Computed values

With LDA, we obtain for Bi2Sb4Se2Te7 (Cm, no. 8) (remark: doubtful: it includes the strain energy of another functional's geometry) an E_f of -0.16 eV atom⁻¹.
With PBEsol, we obtain for PbCdS2 (R-3m, no. 166) (using the PbZnS2 cell parameters) a mean distance to the closest neighbouring atom of 2.684 angstrom and a mean Cd-site bond distance (CN = 6) of 2.634 angstrom.
Calculations on ScInN2 (R-3m, no. 166) with PBEsol yield an a-axis lattice constant of 3.252 angstrom, a unit cell dimension c of 15.57 angstrom, a volumetric mass density of 6.561 g/cm3, a mean distance to the closest neighbouring atom of 2.264 angstrom, a shortest In–X distance (X in the first shell) of 2.321 angstrom and a d_max from In to its first coordination shell of 2.321 angstrom.
With SevenNet-0 (machine-learned potential), we obtain for Ca2OTe (R-3m, no. 166) (remark: without LO-TO splitting) a highest-frequency Γ mode without LO–TO splitting of 233 cm-1.
Calculations on VGe2 (vanadium digermanide) (Pnma, no. 62) with PW91 yield a density of states within about 0.4 eV of the Fermi energy of 0.722 states/eV per atom.
With PBE, we obtain for LiRuCd2 (Fm-3m, no. 225) (remark: without LO-TO splitting) a highest-frequency Γ mode without LO–TO splitting of 317 cm-1.
With GLLB-SC, we obtain for ScAlO3 (R32) (+2% biaxial strain in the (0001) plane) a calculated min. direct gap of 7.293 eV.
Calculations on Ac2ZnSn (Fm-3m, no. 225) (under biaxial strain of -0.5% in the (001) plane) with rSCAN yield a density of states within about 0.2 eV of the Fermi energy of 0.788 states/eV per atom and an average v_F of 3.985 10⁵ m/s.
With PBE, we obtain for MnAu2 (I4/mmm, no. 139) (using the BeAu2 cell parameters) (remark: without LO-TO splitting) a highest-frequency Γ mode without LO–TO splitting of 262 cm-1.
With PBEsol, we obtain for MgAl2CGe (P3m1, no. 156) (external pressure of 6 GPa) an average volume per atom of 14.5 Å^3/atom.
Calculations on ZrTi4V2N7 (R3m, no. 160) with rVV10 yield a calculated E_gap of 0.00 eV.
Calculations on MgZn3S4 (P-43m, no. 215) with r2SCAN yield a calculated min. direct gap of 2.777 eV. Experiment gives Zn0.75Mg0.25S (alloy, P63mc) a band gap of 3.95 eV (film, 300 K, optical transmission).
Calculations on La2Cl3I3 (Amm2, no. 38) with HSEsol yield a calculated E_gap of 2.71 eV.
Calculations on filled skutterudite CaOs4Sb12 with r²SCAN+D3(BJ) yield an average volume per atom of 23.8 Å^3/atom.
With PET-OMat-S (machine-learned potential), we obtain for Fe3CoB4 (Pc) a Hill shear modulus of 132.7 GPa, a Hill Young's modulus E_H of 338.7 GPa, a largest normal-mode wavenumber at the simulation cell's Brillouin-zone center of 738.9 cm-1, an energy relative to the Imm2 ordering of 10.04 meV/atom, a VRH Poisson's ratio of 0.277 and a speed of sound (longitudinal, polycrystalline) of 7.803 km s⁻¹.
With rev-vdW-DF2, we obtain for Sn6S (P-31c) (+1% biaxial strain in the (0001) plane, other dimensions held) a mean distance to the closest neighbouring atom of 2.877 angstrom, a shortest S–X distance (X in the first shell) of 2.877 angstrom and a d_max from S to its first coordination shell of 2.877 angstrom.
Calculations on ScHf2Nb (Pmm2, no. 25) (under biaxial strain of -1% in the (001) plane) with MS2 yield an average volume per atom of 20.9 Å^3/atom.
With PBE, we obtain for Cd2Zn3Se2Te3 (Cm, no. 8) an electron band mass of 0.06 m₀.
With HSE06, we obtain for MnSe2 (manganese diselenide) (Pa-3, no. 205) a calculated E_gap of 0.00 eV.
With PET-OMat-S (machine-learned potential), we obtain for HfZrSn2O8 (Pmmm) an average volume per atom of 12.8 Å^3/atom.
Calculations on In3Al5N8 (P3m1, no. 156) (under uniaxial strain of +1.5% in the [0001] direction) with PBE0@PBE yield a calculated E_gap of 2.01 eV.
Calculations on WNi3GeSi3 (Pm, no. 6) with LDA yield a density of states within about 0.2 eV of the Fermi energy of 0.412 states/eV per atom.
With PBE, we obtain for Al2PAs (Cm) (remark: doubtful) an electron band mass of 0.33 m₀.
With PBEsol, we obtain for CuAu-ordered InGaSb2 (P-4m2, no. 115) ((001) plane strained biaxially by +2%, remaining dimensions unchanged) an energy relative to the unstrained structure of 7.485 meV/atom and an average in-plane stress (tensile positive) of 1.880 GPa.
Calculations on a sheet of Bi5SbSeTe8 with PBE0@PBE yield an E_vac − E_CBM of 4.04 eV.
Calculations on Ag2PdPbO4 (I-4m2, no. 119) with PBEsol yield a density of states within about 0.2 eV of the Fermi energy of 0.418 states/eV per atom.
With PET-OMat-S (machine-learned potential), we obtain for GaSb (gallium antimonide) (F-43m, no. 216) (using the InSb cell parameters) a bulk elastic modulus of 16 GPa. Experimentally, unstrained GaSb (zincblende, F-43m) has a bulk modulus of 56.3 GPa.
Calculations on PbCdTe2 (R-3m, no. 166) (under biaxial strain of +0.75% in the (0001) plane) with PBEsol yield an energy relative to the unstrained structure of 0.545 meV/atom and an average in-plane stress (tensile positive) of 0.467 GPa.
Calculations on Na3Sb (Fm-3m) (on the lattice of Na3As) with HSEsol yield a calculated min. direct gap of 1.827 eV. Experimentally, Na3Sb (hexagonal, P63/mmc) has a band gap of 1.1 eV (n-type photocathode).
Calculations on CoPtNi (Imm2, no. 44) (under biaxial strain of +2% in the (001) plane) with PBEsol yield a density of states within about 0.2 eV of the Fermi energy of 1.048 states/eV per atom, an average v_F of 3.002 10⁵ m/s, a spin polarization around the Fermi energy of -65.28 % and a largest atomic spin magnetic moment of 1.898 μ_B.
Calculations on wurtzite aluminum nitride (P63mc, no. 186) with AM05 yield an E_f of -1.49 eV atom⁻¹. Experimentally, it has a formation enthalpy of -318.6 kJ/mol (hexagonal).
With PBE, we obtain for B2 cesium auride a VRH Poisson's ratio of 0.230, a speed of sound (longitudinal, polycrystalline) of 1.833 km s⁻¹, a polycrystalline transverse sound velocity of 1.085 km s⁻¹ and a Debye temperature from elastic constants of 104.1 K. Experimentally, CsAu (Pm-3m) has a Debye temperature of 72 K (CsCl type, from Moessbauer data, at 1 bar, Au-197 Moessbauer).